Computed values

- Y3Ge5 (P-62c): r2SCAN net magnetic moment μ 0.00 Bohr magnetons per atom
- Bi2O3 (P-421c), start: r²SCAN: G0W0 from r2SCAN smallest direct quasiparticle gap from G0W0 on top of r2SCAN 3.16 eV, energy difference between the lowest direct and fundamental quasiparticle gaps (G₀W₀, r²SCAN starting point) 0.00 eV [measured: band gap 2.58 eV (β, tetragonal)]
- RuCo3Sc4(110) surface (P4/mmm, #123): r2SCAN surface formation energy 1.99 J/m²
- SnZr2(211) surface (I4/mcm, #140): r2SCAN+rVV10 workfunction 4.17 eV
- β-SiC, Be in an interstitial position: a hydrogen-like model (on r2SCAN's band mass) (remark: a hydrogen-like estimate) donor level below the CBM 0.04 eV, distance of the deepest charge transition level from the closer band edge 0.17 eV
- Fe7Ni3 (C2/m), (510) surface: r2SCAN workfunction 4.78 eV
- Mo2Nb6Hf(40-3) surface (C2/m, #12): r2SCAN workfunction 4.59 eV
- HfMgO3(11-20) surface (R3c, #161): DD-RSH-CAM, as a correction to r2SCAN+rVV10 (remark: about 0.4 eV less on a face of like energy) DD-RSH-CAM ionization potential 9.34 eV, DD-RSH-CAM electron affinity 0.97 eV
- SnSe2(110) surface (I4/mcm, #140): r2SCAN+rVV10 workfunction 4.19 eV [measured: SnSe2 (1T (CdI2-type), P-3m1): work function 5.35 eV (film, (001) face, UPS)]
- Ba2Cu2Cd2S5 (C2/m), (20-3) surface: r2SCAN+rVV10 surface formation energy 0.59 J/m²
- kyawthuite (BiSbO4): r2SCAN D_calc 8.31 g/cm^3, formation energy ΔEcp relative to the most competing phases -73 meV/atom, E_coh per atom 4.21 eV/atom
- Cu2Mg5Ba(103) surface (Immm, #71): RPBE energy of oxygen adsorption with the revised Perdew–Burke–Ernzerhof (RPBE) functional -1.69 eV
- Al2Cr5C3(01-12) surface (R-3m, #166): r2SCAN workfunction 4.44 eV
- GdAlO3 perovskite (Pnma), U: 5, valence: 3: r2SCAN+U, with Gd³⁺ and U = 5 eV Eg (r2SCAN+U, 4f electrons included) 5.44 eV
- Ba3Zr2O7 (I4/mmm), interstitial H: r2SCAN relaxation volume of one H interstitial 5.7 Å3, M_tot(host cell + one H atom) − M_tot(host cell) 0.00 μB
- AlNaTe2 (I4/mcm, #140): r2SCAN+rVV10 D_calc 4.41 g/cm^3, formation energy ΔEcp relative to the most competing phases -4 meV/atom, E_coh per atom 3.27 eV/atom